First-principles data

AgAuHgP2 in Cmcm, orthorhombic by r2SCAN+rVV10 => ΔHf -0.09 eV atom⁻¹
FePO4 in I-4, tetragonal by DFT (r2SCAN) => FM stabilisation energy with both spin configurations on a common structure -23.5 meV per magnetic atom, shift in FM stabilisation energy relative to antiparallel order for each 1% of volume expansion -0.42 meV per magnetic atom, ratio of local moment magnitudes in the ferromagnetic state to those in the antiferromagnetic state 1.00
NaFeO2 in P3_121, trigonal, transition: Néel by r2SCAN linear response, mean field => linear-response MFA antiferromagnetic transition temperature T_N 1613 K
SbB3S6 in P-1, triclinic by hybrid DFT (HSE06) => calculated min. direct gap 3.40 eV
K2PtI4 in P4/mmm, tetragonal by DFT (r2SCAN) => calculated density 4.35 g/cc, energy relative to competing phases 25 meV atom⁻¹, atomization energy per atom 2.82 eV atom⁻¹
Ba2Mn2Sb2O in P6_3/mmc, hexagonal by r2SCAN+rVV10 => largest site-resolved magnetic moment 3.67 Bohr magnetons, saturation magnetization 0.00 T, min(E_non-FM) − EFM -109 meV per magnetic atom
Mg2Ir6B in Fm-3m by DFT-PBE => ΔHf -0.27 eV atom⁻¹
LiLuMo2O8 in I-4, tetragonal by DFT (r2SCAN) => calculated density 5.86 g/cc, energy relative to competing phases 6 meV atom⁻¹, atomization energy per atom 5.89 eV atom⁻¹
TlBiS2 in R-3m, rhombohedral by DFT (r2SCAN) => net magnetic moment μ 0.00 Bohr magnetons per atom
rutile PdO2 by DFT-PBE => atomic volume 11.1 A^3/atom
TiNiPd2 in P4/mmm, tetragonal by DFT (r2SCAN) => K0 202 GPa
KCu4S3 in P4/mmm, tetragonal by HSEsol => atomic volume 16.9 A^3/atom
BeB4 in Pnma, orthorhombic by DFT-PBE => net magnetic moment μ 0.00 Bohr magnetons per atom
Sm7Hg6Si2 in Cmmm, orthorhombic by DFT (r2SCAN) => ΔHf -0.62 eV atom⁻¹
La2Pt in Pnma, orthorhombic by DFT (r2SCAN) => K0 52 GPa
Bi2InS4Cl in C2/m by r2SCAN+rVV10 => net magnetic moment μ 0.00 Bohr magnetons per atom
CsBaVS4 in P2_1/m, monoclinic by DFT-PBE => atomic volume 32.6 A^3/atom
Sb2Te3 in Pmmn, orthorhombic by r2SCAN+D4 => atomic volume 30.7 A^3/atom [measured: Sb2Te3 (R-3m): volume = 31.97 Å³/atom (302 K, diffraction)]
LiBN2H6 in P1, triclinic by hybrid DFT (HSE06) => calculated Eg 5.88 eV
BaGe2 in C2, monoclinic by DFT (r2SCAN) => ΔHf -0.52 eV atom⁻¹
HfPtSn in F-43m by hybrid DFT (HSE06) => calculated Eg 1.23 eV
TbNiSi in Pnma, orthorhombic by DFT-PBE => calculated density 7.87 g/cc, energy relative to competing phases -22 meV atom⁻¹, density of states at the Fermi energy 0.65 per eV per atom
KBaNiO3 in P21/m by r2SCAN+U => ΔHf -1.77 eV atom⁻¹
RbCrH4 in R3m, rhombohedral by DFT (r2SCAN) => net magnetic moment μ 0.00 Bohr magnetons per atom